Simulation summary

When ordered CoNiGe0.5Si1.5 (Pm) (+1% uniaxial strain along [001]) is calculated with PBE, the N(E) within ~0.2 eV of E_F is 0.351 states/eV per atom. When unstrained ZrO2 (tetragonal, P42/nmc) is measured, the band gap is 5.8 eV. When tetragonal zirconium dioxide (+3% uniaxial strain along [001]) is calculated with r2SCAN, the calculated energy band gap is 4.8 eV. When RhCo4Ag (P-6) is calculated with PBE, the total magnetic moment per atom is 1.3 μB per atom. When Ti2MoCN2 (P-3m1) (+1.6% uniaxial strain along [1-100]) is calculated with PBEsol, the V/N is 10 Å^3/atom. We ran PBE on PtNiGeSi (P4mm) (+4.5% biaxial strain in the (010) plane) and found that its unit-cell parameter c is 5.225 Å, its crystal density is 10.15 g/cm3, its mean distance to the closest neighbouring atom is 2.502 Å, its shortest Ge–neighbor distance in the first coordination shell is 2.485 Å, its longest Ge–X distance (X = first-shell neighbor) is 2.634 Å and its out-of-plane strain normal to (010) is -6.409 %. We ran PBE on Cs2AgGaCl6 (P-3m1) and found that its lowest zone-center optical phonon frequency (negative if imaginary) is 33.64 1/cm. When CuPt-ordered GaAlAs2 (R3m) (+3% uniaxial strain along [0001]) is calculated with PBE, the lowest zone-center optical phonon frequency (negative if imaginary) is 68.92 1/cm. When ordered Hf0.5Zr0.5GeO4 (P2) (-0.5% biaxial strain in the (100) plane) is calculated with r2SCAN, the E(ε) − E(0) is 0.519 meV/atom and the avg. in-plane stress (+ = tension) is -1.157 GPa. When ordered Na0.5Li0.5Ta0.5Nb0.5O3 (R3) is calculated with RPBE, the hole conductivity effective mass (directional harmonic mean) is 3.247 mₑ. When MnPdTe2 (P-3m1) (-1% uniaxial strain along [0001]) is calculated with PBEsol, the total magnetic moment per atom is 0.9 μB per atom. In the lab, CuCl (F-43m) shows a highest zone-centre phonon of 166 cm⁻¹ (4.2 K, inelastic neutron scattering). When CuCl (copper(I) chloride) (I41/amd) is calculated with PBEsol (remark: without LO-TO splitting), the maximum zone-center phonon frequency (no LO-TO splitting) is 401 1/cm. When Fe6CoNi (Amm2) is calculated with PET-OMat-S (machine-learned potential), the polycrystalline shear modulus in the Voigt-Reuss-Hill approximation is 76.70 GPa, the polycrystalline Young's modulus (Hill) is 198.4 GPa, the polycrystalline Poisson's ratio ν (Hill average) is 0.293, the speed of sound (longitudinal, polycrystalline) is 5.668 km s⁻¹, the transverse acoustic velocity v_T in polycrystalline form is 3.066 km s⁻¹ and the Debye characteristic temperature from elastic data is 451.1 K. When K4InTaCl12 (R-3m) is calculated with PBEsol (remark: doubtful), the hole conductivity effective mass (directional harmonic mean) is 1.606 mₑ. When Mn6Ga2CN (P4/mmm) is calculated with rSCAN (remark: doubtful: it includes the strain energy of another functional's geometry), the enthalpy of formation is -0.2 eV/atom. When a 2D sheet of SnSb2Se2Te2 is calculated with r2SCAN, the calculated min. direct gap is 0.597 eV. We ran PBE on HfNbO4 (P-4m2) (+2% biaxial strain in the (001) plane, other dimensions held) and found that its E(ε) − E(0) is 15.37 meV/atom and its avg. in-plane stress (+ = tension) is 11.20 GPa. We ran PBEsol on CsKMgS2 (P-4m2) and found that its crystal density is 2.902 g/cm3, its mean distance to the closest neighbouring atom is 2.863 Å, its a is 4.661 Å, its unit-cell parameter c is 6.858 Å and its average S-site bond length (2 nearest neighbors) is 2.641 Å. When a 2D sheet of ordered SnS1.5Se0.5 is calculated with MS2 (remark: doubtful), the ionization potential is 6.4 eV. When CaSnCl4 (P4/nmm) is calculated with GLLB-SC, the hole conductivity effective mass (directional harmonic mean) is 3.202 mₑ. When ordered Sn0.25Ge0.75O2 (C2/m) (+1% uniaxial strain along [001]) is calculated with RPBE, the calculated min. direct gap is 1.495 eV. When LiCrTiO4 (lithium chromium titanate) (Imma) (+1.6% biaxial strain in the (010) plane) is calculated with PBEsol, the V/N is 10 Å^3/atom. Experimentally, BN (hexagonal (h-BN), P63/mmc) has a smallest direct gap of 6.4 eV (film, 300 K, photocurrent spectroscopy). We ran GW (G0W0@PBE) on h-boron nitride (P63/mmc) (at 3 GPa) and found that its calculated min. direct gap is 4.868 eV. When Li3MnB3O7 (P-1) is calculated with PBE+U, the V/N is 10 Å^3/atom. We ran SevenNet-0 (machine-learned potential) on a 2D sheet of CoCl2 (cobalt(II) chloride) and found that its lowest zone-center optical phonon frequency (negative if imaginary) is 139.5 1/cm. We ran SevenNet-l3i5 (machine-learned potential) on MgY4ScIr2 (R-3m) and found that its enthalpy of formation is -0.4 eV/atom. We ran PBE on Na2ZrWS4 (P-6m2) and found that its V/N is 19 Å^3/atom. When HfZrTiSiO8 (P2) (-1% biaxial strain in the (100) plane) is calculated with LDA (remark: doubtful), the hole conductivity effective mass (directional harmonic mean) is 2.605 mₑ. When ordered Hf0.5Zr0.5N (P-6m2) (+0.8% biaxial strain in the (0001) plane) is calculated with PBE, the N(E) within ~0.2 eV of E_F is 0.262 states/eV per atom, the E(ε) − E(0) is 2.577 meV/atom and the avg. in-plane stress (+ = tension) is 4.624 GPa. We ran AM05 on Ga2AlSb3 (Cm) (Imm2 order) (remark: doubtful: it includes the strain energy of another functional's geometry) and found that its ΔE vs. Cc order is 0.029 meV/atom. As measured, unstrained GeTe (rhombohedral ferroelectric, R3m) has a highest zone-centre phonon of 127 cm⁻¹ (Raman scattering). When α-GeTe (R3m) (+0.8% biaxial strain in the (11-20) plane) is calculated with PBEsol (remark: without LO-TO splitting), the maximum zone-center phonon frequency (no LO-TO splitting) is 128 1/cm. We ran r2SCAN on Co6PtNi (P-6m2) and found that its total magnetic moment per atom is 1.5 μB per atom. We ran LDA on Al2NP (P3m1) (remark: without LO-TO splitting) and found that its maximum zone-center phonon frequency (no LO-TO splitting) is 660 1/cm.